ordered CuCoAs₀.₅Sb₀.₅ in P4mm, No. 99 / LDA / density of states within about 0.2 eV of the Fermi level: 0.824 states/eV per atom / spin polarisation near the Fermi level: 8.35 % / largest spin moment on one atom: 0.128 μB
Ta₂Nb₂CN₃ in P3m1, No. 156 / PET-OMat-S (machine-learned potential) / volume: 10.9 Å³ per atom
Zr₂InC MAX phase / WC / density of states within about 0.2 eV of the Fermi level: 0.282 states/eV per atom
Ta₃WC₄ in C2/m, No. 12, C2/m order with 46% unlike pairs / LDA / volume: 10.6 Å³ per atom
TiAl₃ in P4/mmm, No. 123 / PBE / density of states within about 0.2 eV of the Fermi level: 0.771 states/eV per atom / mean Fermi velocity: 4.073 10⁵ m/s
Ag in Fm-3m / PBEsol / density: 10.77 g/cm³ / mean distance to the nearest neighbour: 2.866 Å / lattice constant a: 4.052 Å / mean distance from the Ag site to its 12 nearest neighbours: 2.866 Å; vs experiment: density = 10.49 g/cm³ (cubic), a = 4.086 Å (fcc)
ordered PbS₀.₅Se₀.₅ in C2/m, No. 12 / PBEsol / shear modulus (Hill average): 31.23 GPa / Young's modulus (Hill average): 79.16 GPa / Poisson's ratio (Hill average): 0.267 / longitudinal speed of sound in a polycrystal: 3.491 km/s / transverse speed of sound in a polycrystal: 1.967 km/s
Li₄ZrCO₆ in C2, No. 5 / r2SCAN (remark: doubtful) / hole mass (harmonic mean over directions): 2.157 m_e